DFT results

Crystal; Symmetry; System; Method; Remark; Volume [Å³/atom]; experiment
infinite-layer CuSrO2; #123; -; r2SCAN; -; 13.2; -
SbNO; #9; +1% biaxial strain in the (001) plane; r2SCAN; -; 20.4; -
Ag2BaGeSSe3; #1; +2% uniaxial strain along [100]; PBEsol; -; 25.3; -
Zn3Hg2Se4Te; #160; +0.5% biaxial strain in the (0001) plane; HSE06; -; 27.0; -
ordered Al0.5In0.5Pt; #63; -; PBEsol; -; 17.2; -
Al2Ru3Mo; #65; -; HSEsol; -; 13.4; -
α-Ti; P63/mmc; -2.4% biaxial strain in the (10-10) plane; PBEsol; -; 16.3; unstrained Ti (P63/mmc): volume = 17.64 Å³/atom (diffraction)
AuNb4SiC2; #187; -; PET-MAD-S 1.6 (machine-learned potential); -; 14.4; -
zinc-blende GaN; -; -; r2SCAN; -; 11.4; GaN (P63mc): volume = 11.52 Å³/atom (diffraction)
SrPt3Si2; P6/mmm; -; HSE06; -; 17.4; -
ordered Zn0.25Hg0.75Se; #8; -; Stillinger-Weber (force field); -; 26.7; -
rock-salt BaS; Fm-3m; -; PBEsol; -; 31.7; volume = 32.58 Å³/atom (diffraction)
Cd3ZnSTe3; #160; -; PBEsol+U; -; 30.0; -
SrBaTeBr2; #10; -; MACE-MPA-0+D3(BJ) (machine-learned potential); -; 39.4; -
AlGa2N2P; #44; +1.5% biaxial strain in the (100) plane; HSE06; -; 14.0; -
ordered Mg0.5Cd0.5O; #160; at 8 GPa; MACE-MPA-0 (machine-learned potential); -; 13.5; -
Zn2HgMgS4; #160; -1.2% biaxial strain in the (0001) plane; r2SCAN+D4; -; 21.3; -
CuAuNi2; #12; -; r2SCAN; doubtful; 12.5; -
GaInB2As3Sb; #8; -; PET-OMAD-S (machine-learned potential); -; 19.9; -
CsGeSbBr6; P312; -; LDA; -; 37.7; -
HfCdN2; #122; -; PBEsol; -; 15.3; -
Pt4Ir; #87; -; rVV10; -; 16.0; -
AgZnNO4; I-4; -; PBEsol+U; -; 11.9; -
GaAuMg2S4; #121; -; HSE06; -; 21.9; -